Computed values

AM05 gives Ni3O4 spinel (remark: doubtful) a net magnetization of 0.01 μ_B/atom. GGA-PBE gives Fe2O3 (R-3c, #167) (uniaxially strained by +1.5% along [1-100], zero transverse strain) a net magnetization of 0.40 μ_B/atom. In experiments on unstrained Fe2O3 (α (hematite), R-3c), the saturation moment per atom is 0.002 μB (in a saturating field, along perpendicular to [111], weak ferromagnetic moment of canted antiferromagnet). LDA predicts that GeHgIr4Mn2 (R-3m, #166) ((0001)-plane biaxial strain: +1.5%) has a net magnetization of 1.01 μ_B/atom. GGA-PBE gives CoFe (R-3m) a net magnetization of 2.01 μ_B/atom. Experimentally, CoFe (ordered CsCl type, Pm-3m) has a saturation moment per atom of 2.5 μB (298 K, atomically ordered, approximate value). GGA-PBE gives a sheet of ordered ReSe1.5S0.5 (lattice fixed to that of Ta2Se3S) a net magnetization of 0.04 μ_B/atom. LDA gives MnSe2 (Pa-3) a net magnetization of 0.34 μ_B/atom. In experiments on MnSe2 (P-3m1), the saturation moment per atom is 1.3 μB (monolayer, film, approximate, MBE-grown on GaSe-seeded GaAs). PW91 predicts that Fe3O6Ti (R3, #146) has a net magnetization of 1.00 μ_B/atom. GGA-PBEsol gives Fe3GeZr2 (P63/mmc, #194) (FM ordering) a net magnetization of 0.67 μ_B/atom. GGA-PBE gives IrNiO6Sr2 (I4/m, #87) (pressurized to 12 GPa) a net magnetization of 0.48 μ_B/atom. rev-vdW-DF2 predicts that BrCrS (Pmmn, #59) (uniaxially strained by +1.6% along [001], zero transverse strain) has a net magnetization of 1.00 μ_B/atom. In the lab, unstrained BrCrS (orthorhombic layered van der Waals, Pmmn) shows a saturation moment per atom of 0.9167 μB (single crystal, in a saturating field, magnetization). GGA-PBE gives Ba2LiO6Os (Fm-3m, #225) ((111)-plane biaxial strain: -0.75%) a net magnetization of 0.05 μ_B/atom. PBE+U gives Co2F3O9V4 (C2, #5) a net magnetization of 0.50 μ_B/atom. LDA (VWN) gives AgCrS2 (R3m, #160) a net magnetization of 0.75 μ_B/atom. GGA-PBE predicts that Bi2CaCoNi (I-4m2, #119) has a net magnetization of 0.20 μ_B/atom. PBE+D3(BJ) gives Se4SnV (P2/m, #10) a net magnetization of 0.13 μ_B/atom. GGA-PBE predicts that Cr2O6V (P42/mnm, #136) has a net magnetization of 0.56 μ_B/atom. HSE predicts that NbO4Ru (Cmmm, #65) has a net magnetization of 0.00 μ_B/atom. PBE+U gives Li2MnO4Sb (Pmn21, #31) a net magnetization of 0.53 μ_B/atom. GGA-PBEsol predicts that FePd3 (Pmmm, #47) has a net magnetization of 1.00 μ_B/atom. In experiments on FePd3 (phase not stated), the saturation moment per atom is 1.09 μB (atomically ordered, extrapolated to 0 K and infinite field, magnetic induction). GGA-PBEsol predicts that a sheet of VOBr (+1% uniaxial strain along a shortest lattice vector) has a net magnetization of 0.67 μ_B/atom. WC predicts that elpasolite F6KRb2V has a net magnetization of 0.20 μ_B/atom. GGA-PBEsol gives FeIr3 (Pm-3m, #221) (remark: not the ground state) a net magnetization of 0.65 μ_B/atom. GGA-PBE gives a sheet of BrFeMnP a net magnetization of 0.93 μ_B/atom. WC gives Mn (Im-3m) (remark: not the ground state) a net magnetization of 0.74 μ_B/atom. PBE+D2 predicts that Co3Sn2S2 (R-3m) (spins ferromagnetic) has a net magnetization of 0.13 μ_B/atom. Measurements on Co3Sn2S2 (R-3m) find a saturation moment per atom of 0.1412 μB (single crystal, 50 K, saturation magnetisation from M-H loop). GGA-PBEsol predicts that FePt3 (P4/mmm, #123) (uniaxial strain ∥ [001]: -1.6%) has a net magnetization of 0.00 μ_B/atom. As measured, unstrained FePt3 (disordered fcc, Fm-3m) has a saturation moment per atom of 1 μB (disordered by cold working, low temperature). GGA-PBE predicts that MnAg (Pm-3m) (remark: not the ground state) has a net magnetization of 2.08 μ_B/atom. PBE+U predicts that CdO7V3 (R-3, #148) has a net magnetization of 0.00 μ_B/atom. LDA gives La2NiAlO6 (P4/mmm) (remark: doubtful) a net magnetization of 0.02 μ_B/atom. GGA-PBE predicts that NiAs-type MnTe ((0001)-plane biaxial strain: +0.8%) has a net magnetization of 0.00 μ_B/atom. GGA-PBE gives Fe2Ni (I4/mmm, #139) (pressurized to 4.5 GPa) a net magnetization of 1.84 μ_B/atom. GGA-PBEsol predicts that FeMn2Pt (F-43m, #216) has a net magnetization of 1.88 μ_B/atom.